DFT results

SiO₂ [Ibam, orthorhombic], uniaxial strain ε = -1.2% along [100] by PET-OMAD-S (machine-learned potential) => V/N 13.1 A^3/atom [experiment: unstrained SiO2 (P3221): volume 12.58 Å³/atom (298 K, diffraction)]
TiWCoCu [Pmmm, orthorhombic], uniaxial strain ε = +1% along [001] by optB88-vdW => V/N 13.4 A^3/atom
Cd₄Hg₂SSe₅ [P3m1, trigonal] by Stillinger-Weber (force field) => V/N 27.3 A^3/atom
SrAl2O4 [C2] by MS0 => V/N 13.9 A^3/atom [experiment: SrAl2O4 (P21): volume 13.71 Å³/atom (diffraction)]
Ba₂CuO₃ [Immm, orthorhombic], uniaxial strain ε = +1% along [001] by r2SCAN => V/N 17.1 A^3/atom
La₃ZnN₃ [P4/mmm, tetragonal] by vdW-DF => V/N 19.3 A^3/atom
Ag₂HgSe₄ [I4₁/a, tetragonal] by r2SCAN+SOC => V/N 23.6 A^3/atom
YSc₂In₂N₅ [Cm, monoclinic], under biaxial strain of +4.5% in the (001) plane by r2SCAN => V/N 13.3 A^3/atom
alpha-KHF₂ by SevenNet-0 (machine-learned potential) => V/N 14.2 A^3/atom [experiment: volume 13.68 Å³/atom (diffraction)]
open-framework Si (Si24), uniaxial strain ε = +1.6% along [010] by GFN1-xTB (tight binding) => V/N 23.9 A^3/atom [experiment: unstrained Si (Fd-3m): volume 20.02 Å³/atom (298 K, diffraction)]
PtPdCu₆ [P4/mmm, tetragonal] by r2SCAN+rVV10 => V/N 12.3 A^3/atom
Zn5S4Se [Cm] by PBEsol => V/N 19.8 A^3/atom